Mn3SbBi [R-3m]
functional: PBE
lattice parameter along the a axis: 5.782 Å
unit-cell parameter c: 19.31 Å

zinc-blende FeN [F-43m]
functional: PBE
calculated electronic band gap: 0.00 eV

TiWO5 [Amm2], +0.8% uniaxial strain along [010]
functional: MACE-MPA-0 (machine-learned potential)
E_strained − E_unstrained: 0.703 meV atom⁻¹
axial stress under uniaxial loading (tensile positive): 2.056 GPa

cubic perovskite CaVO3, at 2.5 GPa
functional: BLYP
electronic density of states near the Fermi level (within about 0.2 eV): 0.338 states/eV per atom
electron spin polarization in an energy window around E_F: 14.76 %
highest spin moment of any atom: 0.320 Bohr magnetons

Zn3S2Se [I-4m2], -1% biaxial strain in the (001) plane
functional: PBEsol
calculated electronic band gap: 1.70 eV

Mn-Fe-Co-Ni compound MnFeCo2Ni4 [Pmm2]
functional: PBEsol
lattice parameter along the a axis: 3.494 Å
unit-cell parameter b: 3.502 Å
unit-cell parameter c: 6.980 Å
theoretical density: 9.011 g/cm3
avg. NN distance r_NN: 2.452 Å
smallest first-neighbour distance of manganese: 2.473 Å

Ti2Pd2AlP [R3m]
functional: PET-OMat-S (machine-learned potential)
remark: without LO-TO splitting
highest phonon wavenumber at q = 0 (without LO–TO splitting): 321 cm-1

chromium vanadium oxide (CrV3O6) [R3]
functional: PET-OMat-S (machine-learned potential)
remark: without LO-TO splitting
highest phonon wavenumber at q = 0 (without LO–TO splitting): 642 cm-1

Ni-Al compound NiAl [R-3m]
functional: PBE
volume per atom: 12.6 Å³/atom
experiment: NiAl (Pm-3m): volume = 11.96 Å³/atom (diffraction)

BiSbTe3, two-dimensional structure, +3% biaxial strain in its plane
functional: HSE06
remark: doubtful
IP: 5.65 eV

tin tantalum sulfide (SnTaS4) [P3m1]
functional: PBE+D3(BJ)
volume per atom: 20.7 Å³/atom

SiO2 [C2], -0.75% biaxial strain in the (001) plane
functional: BKS (force field)
E_strained − E_unstrained: 0.781 meV atom⁻¹
avg. in-plane stress (+ = tension): -0.953 GPa